Computed values

According to optB88-vdW, tetragonal CsO₂ has a unit cell dimension a of 4.349 Å and a cell parameter along the c axis of 7.255 Å. When it is measured, a = 4.469, c = 7.324 Å (295 K, synchrotron X-ray powder diffraction).

At the r²SCANh level, BaLa2ZnO5 (I4/mcm) shows a ΔHf of -3.09 eV atom⁻¹.

At the LC-ωPBE level, Mg3 N4 Si1 Sr1 (I4₁/a) (geometry optimized with r2SCAN) shows a theoretical minimum direct band gap of 9.45 eV.

At the HSEsol level, Ba2TiGe2O8 (Cmm2) shows a theoretical minimum direct band gap of 5.68 eV.